According to HSE06, ordered GeSe0.5S0.5 [Pmc2_1, orthorhombic] has a calculated minimum direct band gap of 1.62 eV. In the lab, GeSe0.5S0.5 (alloy, Pnma) shows a smallest direct gap of 1.38 eV (polarised absorption and photoreflectance).
According to r2SCAN+U, NiSn(BO3)2(0001) [R-3, rhombohedral] has a γ_surf of 1.16 J/m².